Simulation summary

| Formula | Symmetry | System | Functional | Remark | Result | experiment |
|---|---|---|---|---|---|---|
| AuNa23O36Si12 | P1, #1 | - | the Bethe-Salpeter equation (on r²SCAN's bands) | - | S_1 exciton binding energy (BSE) 1.961 eV; energy of the lowest singlet exciton relative to the lowest triplet 769.9 meV | - |
| Ba3Ga3Ir2 | Cmcm, #63 | - | DFT (r2SCAN) | - | compression modulus 42 GPa | - |
| Cu3LiSe2SiTe2 | Pnma, #62 | - | DFT (r2SCAN) | - | V/N 21 Å³ per atom | - |
| Ga2SSe | R3m, #160 | - | HSE06+D3 | - | V/N 22 Å³ per atom | - |
| Ag3Se2TaTe2 | F-43m, #216 | - | r²SCAN+rVV10 | - | density ρ 6.23 g/cc; energy above the lowest-energy combination of other phases 75 meV/atom; cohesive energy (E_coh) 3.85 eV atom⁻¹ | - |
| Fe3Si6Y2 | P-3m1, #164 | - | DFT (r2SCAN) | - | density ρ 5.07 g/cc; energy above the lowest-energy combination of other phases 69 meV/atom; cohesive energy (E_coh) 5.03 eV atom⁻¹; D(E_F) 0.52 per eV per atom | - |
| B2C2W3 | P6_3/mmc, #194 | Cu in dilute solid solution | DFT (r2SCAN) | - | solution energy of Cu relative to its pure element 2.76 eV; enthalpy of solution of Cu at saturation 2.76 eV; misfit volume of Cu -0.8 Å³; heat of solution at saturation minus that from the element 0.00 eV | - |
| Ni3CuO | Pm-3m | - | DFT (r2SCAN) | with most of the surface rearranged | equilibrium crystal shape (ECS) elongation 1; Wulff shape flatness 1; average surface energy of the equilibrium crystal shape 1.21 J/m^2; 5 nm particle formation energy -0.054 eV atom⁻¹ | - |
| (0001) BrCu2Se surface | R3m, #160 | slab: large | DFT (r2SCAN) | - | H adsorption energy (r2SCAN) 0.29 eV; r2SCAN E_ad(CO) -0.40 eV; ΔE(H*) − ΔE(CO*) computed with r2SCAN 0.70 eV | - |
| EuBr2 | Pa-3 | (110) surface | r²SCAN+rVV10 | - | surface formation energy 0.4 J/m^2 | - |
| gallium(III) arsenate (GaAsO4) | Imma, #74 | - | r²SCAN+rVV10 | - | V/N 10 Å³ per atom | GaAsO4 (P3121): volume = 13.63 Å³/atom (293 K, diffraction) |
| Br2Se2Ta | C2/m, #12 | - | r²SCAN+D4 | - | formation energy from the elements -0.8 eV atom⁻¹ | - |
| CaPbTe2 | I41/amd | - | r²SCAN+rVV10 | - | shear modulus G 25 GPa; E 64 GPa | - |
| Cl8Na7Tl | R-3m, #166 | - | r²SCAN+rVV10 | - | density ρ 2.97 g/cc; energy above the lowest-energy combination of other phases 10 meV/atom; cohesive energy (E_coh) 3.32 eV atom⁻¹ | - |
| F2TeZr | P4/nmm, #129 | - | DFT (r2SCAN) | - | compression modulus 98 GPa | - |
| Ag2CdGeSe2Te2 | C2, #5 | - | r²SCAN+rVV10 | - | formation energy from the elements -0.2 eV atom⁻¹ | - |
| (110) cubic double perovskite Ba2CaMoO6 surface | - | - | DFT (r2SCAN) | - | surface formation energy 1.0 J/m^2 | - |
| AcAsS | P21/m | - | DFT (r2SCAN) | - | compression modulus 67 GPa | - |
| InNHF | P-3m1 | - | HSE06+D3 | - | computed VBM–CBM gap 2.8 eV | - |
| Al2C5W6 | P6_3/mmc, #194 | V(Al)⁰ defect, Al-rich chemical potentials | DFT (r2SCAN) | - | defect formation enthalpy ΔH_f 2.8 eV | - |
| (211) Cu4ThZn surface | F-43m, #216 | - | DFT (r2SCAN) | - | surface formation energy 1.6 J/m^2 | - |
| (20-23) BIr3 surface | P6_3/mmc, #194 | - | DFT (r2SCAN) | - | surface formation energy 2.3 J/m^2 | - |
| iron(III) arsenate (FeAsO4) | P3_121, #152 | - | hybrid DFT (HSE06) | - | computed direct band gap 4.48 eV; bandgap calculated with spin–orbit coupling (SOC) 4.47 eV | - |
| (201) BRuZr surface | Pmma, #51 | - | DFT (r2SCAN) | - | surface formation energy 2.8 J/m^2 | - |